| formula | space group | functional | εs | experiment |
|---|---|---|---|---|
| C | Fd-3m | r2SCAN+D4 | 5.8 | static permittivity 5.7 (cubic) |
| Ca3ZrSi2O9 | P21/c | r2SCAN+D3 | 11.4 | static permittivity 10.6 (ceramic, at microwave frequency) |
| Sr(N3)2 | Fddd | PBE | 6.9 | static permittivity 8.3 |
| Cu3CdTi4O12 | Im-3, cubic | revPBE+D3 | 224.0 | - |
| BiTeI | P3m1, trigonal | r2SCAN | 24.9 | - |
| scheelite-type NaIO4 | - | HSEsol | 8.3 | static permittivity 6.3 (scheelite structure, polycrystal, 298 K) |
| scheelite-type BaMoO4 | - | BLYP | 10.6 | static permittivity 9.3 (ceramic, microwave frequency) |
| BGO (Bi4Ge3O12) | - | HSE06 | 14.1 | static permittivity 16.4 (single crystal, dielectric measurement versus frequency) |